DFT results

Compound, Space group, Case, experiment, Functional, Result
wurtzite HgTe, P63mc, on the lattice of CdTe, "unstrained HgTe (F-43m): shear modulus 14.6 GPa (290 K, Hill average from single-crystal stiffnesses), Young's modulus 39.4 GPa (290 K, Hill average from single-crystal stiffnesses)", PBEsol+D3(BJ), shear modulus (Hill average) 12.71 GPa; Young's modulus (Hill average) 35.46 GPa; elastic constant C11 74.10 GPa; elastic constant C33 85.38 GPa; elastic constant C44 10.92 GPa; transverse speed of sound in a polycrystal 1.245 km/s
α-quartz GeO2, "P3_221, No. 154", -, "C11 64 GPa (single crystal, Brillouin scattering), C12 25.1 GPa (single crystal, Brillouin scattering), C13 32 GPa (single crystal, Brillouin scattering); GeO2 (amorphous): shear modulus 18 GPa; GeO2 (amorphous, glass): Young's modulus 43.3 GPa", GGA-PBEsol, shear modulus (Hill average) 24.16 GPa; Young's modulus (Hill average) 59.64 GPa; elastic constant C11 55.52 GPa; elastic constant C12 21.83 GPa; elastic constant C13 23.04 GPa